Calculated properties

Q: What does r²SCAN give for Heusler MnCo₂Ge ([111] axis strained uniaxially by +1.6%)?
A: The magnetic moment is 1.3 μB per atom.
Experimentally, unstrained MnCo2Ge (Fm-3m) has a saturation moment per atom of 1.27 μB (low temperature compared to Tc, SQUID magnetometry).

Task: estimate the PET-MAD-S 1.6 (machine-learned potential) result for NiCuIn₄ in P4/mmm (3 GPa).
Answer: volume 19 Å³ per atom

Q: What does r²SCAN give for Ni2In-type Fe₂Ge (remark: doubtful; without LO-TO splitting)?
A: The highest zone-center phonon is 273 cm⁻¹.

Task: estimate the PBEsol result for Ba₂AuSi in R3m.
Answer: density of states within about 0.2 eV of the Fermi level 0.777 states/eV per atom, mean Fermi velocity 2.983 10⁵ m/s, shear modulus (Hill average) 7.31 GPa, Young's modulus (Hill average) 19.10 GPa, elastic constant C11 44.15 GPa and elastic constant C12 6.08 GPa

Task: estimate the SCAN+rVV10 result for Mg₂ZrO₄ in C2/m.
Answer: hole mass (harmonic mean over directions) 0.984 m_e

Q: What does HSE06 give for GdGa₃O₆ in C2/m?
A: The hole mass (harmonic mean over directions) is 0.920 m_e, the highest zone-centre vibration of the computed cell is 782.9 cm⁻¹ and the largest spin moment on one atom is 6.925 μB.

Task: estimate the PET-OMAD-S (machine-learned potential) result for Ba2AgCuS4 in P4/mmm.
Answer: lowest optical phonon at the zone centre (negative if imaginary) 45.91 cm⁻¹

Q: What does PBEsol give for LaHfN2 in R-3m?
A: The density of states within about 0.2 eV of the Fermi level is 0.266 states/eV per atom, the mean Fermi velocity is 7.206 10⁵ m/s, the shear modulus (Hill average) is 126.7 GPa, the Young's modulus (Hill average) is 313.2 GPa, the elastic constant C11 is 343.3 GPa and the elastic constant C12 is 88.30 GPa.

Task: estimate the r²SCAN result for MgCd3As8 in C222.
Answer: electron effective mass 0.24 electron masses

Task: estimate the PBEsol result for tin(IV) oxide (SnO₂) in C2/m (remark: without LO-TO splitting).
Answer: highest zone-center phonon 730 cm⁻¹
In the lab, SnO2 (rutile (cassiterite), P42/mnm) shows a highest zone-centre phonon of 773 cm⁻¹ (Raman).

Task: estimate the r²SCAN result for B2CTe in I-42d.
Answer: theoretical smallest direct gap 0.547 eV

Task: estimate the LDA result for Mg₅VO₆ in C2/m.
Answer: volume 9 Å³ per atom